Simulation summary

SrSnS2 [P21/c], on the lattice of BaSnS2 by DFT (LDA) → hole conductivity effective mass (directional harmonic mean) 0.271 m_e
Pb2NbSnO6 [P4/mmm] by MACE-MPA-0 (machine-learned potential) → average volume per atom 14.0 Å3/atom
Fe3Mn [Pmm2, no. 25], -0.8% biaxial strain in the (010) plane by DFT (PBEsol) → near-Fermi-level density of states (DOS, window half-width ≈ 0.2 eV) 1.098 states/eV per atom, avg. Fermi velocity vF 3.121 10⁵ m/s, energy difference ΔE with respect to the unstrained lattice 2.840 meV per atom, average in-plane normal stress (+ tensile, − compressive) -6.003 GPa
B2 AlRh [Pm-3m, no. 221] by DFT (r2SCAN) → near-Fermi-level density of states (DOS, window half-width ≈ 0.2 eV) 0.241 states/eV per atom, avg. Fermi velocity vF 6.106 10⁵ m/s
Ge2Si [I-4m2, no. 119], +2% biaxial strain in the (110) plane, other dimensions held by GFN1-xTB (tight binding) → energy difference ΔE with respect to the unstrained lattice 9.121 meV per atom, average in-plane normal stress (+ tensile, − compressive) 2.935 GPa
Ga2SbAs [P3m1, no. 156], +3% biaxial strain in the (0001) plane, other dimensions held by DFT (PBE) → energy difference ΔE with respect to the unstrained lattice 17.15 meV per atom, average in-plane normal stress (+ tensile, − compressive) 3.301 GPa
MgRuO3 [Pnma] by DFT (PBE) → average volume per atom 10.2 Å3/atom
In4P3As [Amm2, no. 38] by HSE06@PBE → calculated smallest direct gap 1.017 eV
AlGa3As4 [P-4m2, no. 115], +2% biaxial strain in the (001) plane, other dimensions held by PBE0+D4 → calculated energy band gap 1.78 eV; vs experimental value: Ga0.75Al0.25As (alloy, F-43m): band gap = 1.81 eV (film, 300 K, direct, reflectivity)
HfWZr2Si4 [Pm, no. 6] by DFT (r2SCAN) → near-Fermi-level density of states (DOS, window half-width ≈ 0.2 eV) 0.433 states/eV per atom
ZnSnO2 [P4mm, no. 99], at 6 GPa by optB88-vdW+U → electron effective mass 0.40 m_e
NbTa2PO10 [Pmm2, no. 25] by PBE0 → calculated smallest direct gap 3.080 eV
HfSiO4 [Cmmm, no. 65], -2% biaxial strain in the (001) plane by PBE0@PBE → calculated energy band gap 4.59 eV; vs experimental value: unstrained HfSiO4 (amorphous): band gap = 6.0 eV
VTiBa2O6 [P4/mmm, no. 123] by PBE+U → calculated energy band gap 0.00 eV
Al4S3Se3 [P2/m], +0.75% uniaxial strain along [100] by PBE+D3(BJ) → average volume per atom 19.8 Å3/atom
rock salt CaSe [Fm-3m, no. 225], +2.4% uniaxial strain along [111] by DFT (PBEsol) → energy difference ΔE with respect to the unstrained lattice 3.087 meV per atom, axial stress under uniaxial loading (tensile positive) 1.704 GPa
WCuO3 [Pm-3m, no. 221], on the lattice of LiWO3 by PET-OMat-S (machine-learned potential) (remark: without LO-TO splitting) → highest Γ-point phonon frequency 647 cm⁻¹
Pt6Ge2Si [P-6, no. 174], -2.4% biaxial strain in the (11-20) plane by r2SCAN+SOC → calculated energy band gap 0.00 eV
Ni3Co3Fe2 [Pmmm, no. 47], +3% biaxial strain in the (001) plane by DFT (PBEsol) (remark: doubtful) → energy difference ΔE with respect to the unstrained lattice 11.82 meV per atom
MgSnO3 [I4/mcm] by rVV10 → average volume per atom 12.4 Å3/atom
Al10MoNi [P312, no. 149], -1.5% biaxial strain in the (0001) plane by rSCAN → calculated energy band gap 0.00 eV
γ-CuI [F-43m, no. 216] by DFT (PBEsol) → average volume per atom 26.2 Å3/atom; vs experimental value: volume = 27.74 Å³/atom (diffraction)
Cd7ZnS4Te4 [R3m] by Stillinger-Weber (force field) → elastic stiffness constant C44 24.35 GPa
ZnTe [F-43m], +2.25% biaxial strain in the (001) plane by SCAN → average volume per atom 28.5 Å3/atom; vs experimental value: unstrained ZnTe (F-43m): volume = 28.22 Å³/atom (diffraction)
Pb2SeTe [R-3m, no. 166] by SevenNet-l3i5 (machine-learned potential) → average volume per atom 32.6 Å3/atom
ZnCdO2 [P-4m2, no. 115], +1.2% biaxial strain in the (001) plane by DFT (LDA) → energy difference ΔE with respect to the unstrained lattice 0.564 meV per atom, average in-plane normal stress (+ tensile, − compressive) 0.567 GPa
PtCo4Ge [P-6m2, no. 187] by DFT (PBEsol) → average volume per atom 11.9 Å3/atom
zinc-blende ZnSe [F-43m] by PBE+D3 → modulus of rigidity (Hill average) 28.11 GPa, Young's modulus E in the Hill approximation 73.55 GPa, elastic stiffness constant C11 86.82 GPa, elastic stiffness constant C12 52.57 GPa, elastic stiffness constant C44 39.17 GPa; vs experimental value: shear modulus = 28.9 GPa (polycrystal, ultrasonic pulse-echo overlap), Young's modulus = 67 GPa (zincblende), C11 = 80.96 GPa (cubic, single crystal, 298 K), C12 = 48.81 GPa (cubic, single crystal, 298 K), C44 = 44.05 GPa (cubic, single crystal, 298 K, constant E)
InGaPAs [Pm], -3% biaxial strain in the (100) plane by DFT (LDA) → calculated energy band gap 0.24 eV
3C-GeC by WC → average volume per atom 12.2 Å3/atom
body-centered cubic Ag by SCAN → average volume per atom 17.1 Å3/atom; vs experimental value: Ag (Fm-3m): volume = 17.05 Å³/atom (293 K, diffraction)
Al4PAs2Sb [Cm, no. 8], on the lattice of Ga4PAs2Sb by rSCAN → calculated energy band gap 1.15 eV